Computed values

Compound, Symmetry, System, Method, Remark, Result, measured
bismuth oxyselenide, I4/mmm, at 5 GPa, r²SCAN, -, lattice constant a 3.844 Å; lattice constant c 11.99 Å; density 9.917 g/cm³; mean distance to the nearest neighbour 2.484 Å; shortest distance from Se to its first shell of neighbours 3.225 Å; longest distance from Se to its first shell of neighbours 3.844 Å, "Bi2O2Se (tetragonal layered, I4/mmm) at ambient pressure: a = 3.88, c = 12.16 Å"
GeSiC, P3m1, -1% uniaxial strain along [0001], r²SCAN, -, lattice constant a 3.356 Å; lattice constant c 8.586 Å; density 4.471 g/cm³; mean distance to the nearest neighbour 1.962 Å; shortest distance from Ge to its first shell of neighbours 1.968 Å; longest distance from Ge to its first shell of neighbours 2.043 Å, -
potassium magnesium copper sulfide KMgCuS2, P2/c, -, r²SCAN, -, lattice constant a 7.121 Å; lattice constant b 5.380 Å; lattice constant c 6.437 Å; density 2.687 g/cm³; mean distance to the nearest neighbour 2.429 Å; β of the conventional cell 106.8 °, -
potassium barium tin iodide K2BaSnI6, R3, uniaxially strained by +0.8% along [11-20], HSE, -, lattice constant a 8.719 Å; lattice constant c 22.52 Å; density 3.660 g/cm³; mean distance to the nearest neighbour 3.292 Å; shortest distance from Ba to its first shell of neighbours 3.428 Å; longest distance from Ba to its first shell of neighbours 3.473 Å, -
bismuth aluminum oxide BiAlO3, Cm, -, HSE, -, lattice constant a 5.154 Å; lattice constant b 5.133 Å; lattice constant c 4.523 Å; density 7.888 g/cm³; mean distance to the nearest neighbour 1.901 Å; mean distance from Al to its 5 nearest neighbours 1.865 Å, "BiAlO3 (perovskite, R3c): density = 8.201 g/cm³ (from unit-cell volume)"
Ag2GeS3, Cc, -, HSE, -, lattice constant a 6.805 Å; lattice constant b 12.41 Å; lattice constant c 6.655 Å; density 4.715 g/cm³; mean distance to the nearest neighbour 2.311 Å; β of the conventional cell 105.4 °, "Ag2GeS3 (orthorhombic, Cmc21): density = 4.828 g/cm³ (calculated from lattice parameters, X-ray)"
ordered Sn0.1Ge0.3Si0.6, I-4m2, -, r²SCAN, -, lattice constant a 3.969 Å; lattice constant c 28.12 Å; density 3.786 g/cm³; mean distance to the nearest neighbour 2.411 Å, -
Na2Al2S3Te, C2, -, r²SCAN, -, lattice constant a 11.18 Å; lattice constant b 6.353 Å; lattice constant c 6.616 Å; density 2.695 g/cm³; mean distance to the nearest neighbour 2.429 Å; β of the conventional cell 121.9 °, -
MnPd2, C2/m, -, r²SCAN, not the ground state, lattice constant a 8.452 Å; lattice constant b 4.005 Å; lattice constant c 5.460 Å; density 9.889 g/cm³; mean distance to the nearest neighbour 2.684 Å; β of the conventional cell 103.3 °, -
wurtzite gallium(III) arsenide, -, +3% biaxial strain parallel to (11-20), HSE, -, lattice constant a 4.084 Å; lattice constant c 6.797 Å; density 5.002 g/cm³; mean distance to the nearest neighbour 2.479 Å; shortest distance from As to its first shell of neighbours 2.479 Å; longest distance from As to its first shell of neighbours 2.530 Å, "unstrained GaAs (P63mc): a = 3.989, c = 6.564 Å (powder); unstrained GaAs (cubic, F-43m): density = 5.32 g/cm³ (298 K)"
yttrium titanium nitride YTi2N3, I4/mmm, at 3 GPa, r²SCAN, -, lattice constant a 3.177 Å; lattice constant c 13.23 Å; density 5.636 g/cm³; mean distance to the nearest neighbour 2.080 Å; shortest distance from Y to its first shell of neighbours 2.246 Å; longest distance from Y to its first shell of neighbours 2.336 Å, -
Nb-W compound Nb3W, Fm-3m, -, r²SCAN, -, lattice constant a 6.523 Å; density 11.07 g/cm³; mean distance to the nearest neighbour 2.824 Å, -
strontium lead fluoride SrPb2F6, Immm, -, r²SCAN, -, lattice constant a 4.157 Å; lattice constant b 5.881 Å; lattice constant c 12.46 Å; density 6.715 g/cm³; mean distance to the nearest neighbour 2.524 Å, -
rock-salt cadmium(II) sulfide, -, -, r²SCAN, -, lattice constant a 5.460 Å; density 5.896 g/cm³; mean distance to the nearest neighbour 2.730 Å; shortest distance from S to its first shell of neighbours 2.730 Å; longest distance from S to its first shell of neighbours 2.730 Å, "a = 5.464 Å (powder); CdS (hexagonal, P63mc): density = 4.82 g/cm³ (298 K)"
BaSbAs, Amm2, -, r²SCAN, -, lattice constant a 4.501 Å; lattice constant b 19.72 Å; lattice constant c 4.429 Å; density 5.644 g/cm³; mean distance to the nearest neighbour 2.972 Å; shortest distance from Sb to its first shell of neighbours 2.929 Å, -
magnesium cadmium zinc selenide Mg2CdZnSe4, Cm, -1.6% biaxial strain parallel to (001), r²SCAN, -, lattice constant a 15.23 Å; lattice constant b 4.121 Å; lattice constant c 7.318 Å; density 4.394 g/cm³; mean distance to the nearest neighbour 2.514 Å; shortest distance from Zn to its first shell of neighbours 2.459 Å, -
In2AsBi, I-42d, -, r²SCAN, -, lattice constant a 6.442 Å; lattice constant c 12.77 Å; density 6.435 g/cm³; mean distance to the nearest neighbour 2.728 Å; mean distance from As to its 4 nearest neighbours 2.669 Å, -
InAl2P2As, Imm2, -, r²SCAN, -, lattice constant a 3.999 Å; lattice constant b 12.06 Å; lattice constant c 5.676 Å; density 3.708 g/cm³; mean distance to the nearest neighbour 2.414 Å, -
Ti6Ga2C, Fm-3m, -, GGA-PBEsol, doubtful: the cell's symmetry or starting geometry may have kept it from a lower structure, lattice constant a 8.102 Å, -
silver zinc indium sulfide AgZn2InS4, I-42m, -, r²SCAN, -, lattice constant a 5.587 Å; lattice constant c 11.24 Å; density 4.561 g/cm³; mean distance to the nearest neighbour 2.389 Å, -
YInGe2O7, C2, +2% biaxial strain parallel to (001), r²SCAN, -, lattice constant a 7.016 Å; lattice constant b 9.109 Å; lattice constant c 4.801 Å; density 5.102 g/cm³; mean distance to the nearest neighbour 1.835 Å; shortest distance from O to its first shell of neighbours 1.744 Å, -
GeSbSe3, R-3, uniaxially strained by +0.5% along [1-100], r²SCAN+D3(BJ), -, lattice constant a 6.793 Å; lattice constant c 20.23 Å; density 5.335 g/cm³; mean distance to the nearest neighbour 2.478 Å; shortest distance from Ge to its first shell of neighbours 2.372 Å; longest distance from Ge to its first shell of neighbours 2.375 Å, -
BeCN2, I-4m2, uniaxially strained by +1% along [001], r²SCAN, -, lattice constant a 2.961 Å; lattice constant c 8.673 Å; density 2.142 g/cm³; mean distance to the nearest neighbour 1.357 Å; shortest distance from C to its first shell of neighbours 1.225 Å; longest distance from C to its first shell of neighbours 1.225 Å, -
palmierite-type Ba3Nb2O8, -, -, HSE, -, lattice constant a 6.097 Å; lattice constant c 21.20 Å; density 5.298 g/cm³; mean distance to the nearest neighbour 2.019 Å, "a = 6.048, c = 21.289 Å (diffraction)"